r²SCAN run on AlMnTa [#63] finished: bulk elastic modulus = 147 GPa
r²SCAN run on RuNb5(111) [#65] finished: work function Φ = 3.98 eV
r2SCAN+rVV10 run on Ga2CaAs2O7(11-20) [#155] (remark: about 1.4 eV less on a face of like energy; a learned potential puts a cut that couldn't be used 0.07 J/m² lower) finished: χ (semilocal DFT) = 2.34 eV, ionization energy (IE) calculated with a semilocal XC functional = 6.66 eV
r²SCAN run on Ni2BiO4 [#227] finished: E_f = -1.10 eV/atom
HSE run on Ba3Sr4O7 [R-3m] finished: theoretical E_g (direct) = 4.03 eV
r²SCAN run on NiSb3 [Im-3], (100) surface finished: r2SCAN energy change on adsorption of H2O without dissociation = -0.32 eV
r²SCAN run on VLuO3 [#62] finished: density ρ = 8.36 g cm⁻³, decomposition energy ΔE_d (compound minus competing phases) = -13 meV/atom, atomization energy per atom = 6.77 eV/atom
the RPA on parting layers (on PBEsol's orbitals, with rev-vdW-DF2's spacing and relaxation) run on rhombohedral Bi2Se3 [R-3m] finished: RPA exfoliation energy = 17.5 meV Å⁻²
r2SCAN+rVV10 run on Ga2Sc6O [#225] finished: density ρ = 4.25 g cm⁻³, decomposition energy ΔE_d (compound minus competing phases) = 48 meV/atom, atomization energy per atom = 4.87 eV/atom, DOS(E_F) = 0.74 per eV per atom
r2SCANh run on Sm3Au3Sb4 [I-43d] finished: density ρ = 10.21 g cm⁻³, decomposition energy ΔE_d (compound minus competing phases) = -61 meV/atom
r2SCAN+rVV10 run on BiLuSrBaO6 [#7] finished: bulk elastic modulus = 136 GPa
r2SCAN+rVV10 run on Ir2SnSb [Pmc21], (100) surface finished: γ_surf = 1.87 J/m^2
r2SCAN+rVV10 run on La5Sb4Te [#71] finished: net magnetization = 0.00 Bohr magnetons per atom
r²SCAN run on Ir2La3(11-20) [#148] finished: work function Φ = 2.54 eV
r²SCAN run on CoSi15C8N32 [#1] finished: bulk elastic modulus = 86 GPa
r²SCAN run on chalcostibite copper antimony disulphide finished: atomic volume = 21.0 Å3/atom [experimental value: volume 20.70 Å³/atom (diffraction)]
r2SCAN+rVV10 run on Bi4Ba4Se11 [#58] finished: atomic volume = 31.1 Å3/atom
r2SCAN+rVV10 run on AlZr3C2 [#164] finished: weighted surface energy of the Wulff shape = 1.939 J/m^2, flatness of the equilibrium crystal shape = 1.07, elongation of the equilibrium crystal shape = 1, sphericity Ψ of the equilibrium particle shape = 0.86, formation energy of a 5-nanometer particle = -0.587 eV/atom
r2SCANh run on FeSi-type cobalt monosilicide finished: density ρ = 6.97 g cm⁻³, decomposition energy ΔE_d (compound minus competing phases) = 10 meV/atom [experimental value: density 6.6 g/cm³ (cubic)]
r²SCAN run on Zr3O3N2 [Cmcm], (110) surface finished: γ_surf = 1.10 J/m^2
HSE run on Sr17MgCu18P18 [P-3m1] finished: E_f = -0.90 eV/atom
r2SCAN+D4 run on As4S3 [R-3m], (0001) surface (remark: perhaps lowered by a distortion) finished: γ_surf = 0.32 J/m^2
r2SCAN+rVV10 run on ZnCs3Br5(211) [#140] finished: γ_surf = 0.26 J/m^2
r²SCAN run on Fe4CoSiB2 [I4/mcm], (110) surface finished: γ_surf = 2.26 J/m^2
r2SCAN+U run on Cr7AlCa8F40 [#2] finished: E_f = -3.62 eV/atom
r2SCAN+rVV10 run on C6N4 (ethenetetracarbonitrile) [#14], (011) face finished: γ_surf = 0.15 J/m^2
r²SCAN run on Sr2CaTeO6 [P21/c] finished: density ρ = 5.23 g cm⁻³, decomposition energy ΔE_d (compound minus competing phases) = -39 meV/atom, atomization energy per atom = 5.12 eV/atom
HSEsol run on In7BiAs8S32 [#82] finished: theoretical energy gap including spin-orbit interaction = 1.91 eV, density ρ = 3.54 g cm⁻³, decomposition energy ΔE_d (compound minus competing phases) = 93 meV/atom
r2SCAN+rVV10 run on Al3Y6O2 [#139] finished: E_f = -1.35 eV/atom
r²SCAN run on CuZr2As [#11] finished: atomic volume = 18.0 Å3/atom
r2SCAN+U run on Ca3CuNi4S8O32(01-1) [#2] finished: γ_surf = 0.53 J/m^2
r²SCAN run on Sr2La2O5 [Cmcm] finished: r2SCAN high-frequency relative permittivity = 3.87